First-principles data

With DFT (LDA), we obtain for NbNiGe [P63mc] an energy of formation of -0.48 eV/atom.
Calculations on B2 Ba1 Ca1 O5 [C2, No. 5] with DFT-r2SCAN yield an energy of formation of -2.96 eV/atom.
With DFT-PBEsol, we obtain for Cu2 Ge2 La1 Mg1 [P-3m1, No. 164] an energy of formation of -0.51 eV/atom.
With MACE-MPA-0 (machine-learned potential), we obtain for Tl2TaSI5 [I4mm] (remark: doubtful: it relaxed to a cell whose proportions differ from the given one's by over 8%) an energy of formation of -0.71 eV/atom.
Calculations on Hf1 Ni3 [Pm-3m, No. 221] with optB88-vdW yield an energy of formation of -0.54 eV/atom. Experiment gives Hf1 Ni3 (P63/mmc) a formation enthalpy of -200 kJ/mol.
Calculations on Ge1 Na2 S3 Te1 Zn1 [Cm, No. 8] with WC (remark: doubtful: it includes the strain energy of another functional's geometry) yield an energy of formation of -0.67 eV/atom.
Calculations on Ga1 P1 [P42/mnm, No. 136] with DFT-HSE06 (remark: doubtful: it includes the strain energy of another functional's geometry) yield an energy of formation of -0.42 eV/atom. Measurements on Ga1 P1 (sphalerite, F-43m) find a formation enthalpy of -24.4 kcal/mol (298 K, dissociation pressure).
With DFT-r2SCAN, we obtain for Ge2 Mo1 Si2 W1 [Amm2, No. 38] an energy of formation of -0.16 eV/atom.
With DFT-HSE06, we obtain for Al1 As1 Ga2 In1 Sb3 [P1, No. 1] an energy of formation of -0.29 eV/atom.
Calculations on N3 Ta2 V4 [C2/m, No. 12] with DFT (LDA) yield an energy of formation of -1.21 eV/atom.
With r²SCAN-L, we obtain for Ba1 Ga2 In1 Zn1 [Imm2, No. 44] (remark: doubtful: it includes the strain energy of another functional's geometry) an energy of formation of -0.43 eV/atom.
Calculations on S2 Sn1 Sr1 [R-3m, No. 166] with DFT-HSE06 yield an energy of formation of -1.28 eV/atom.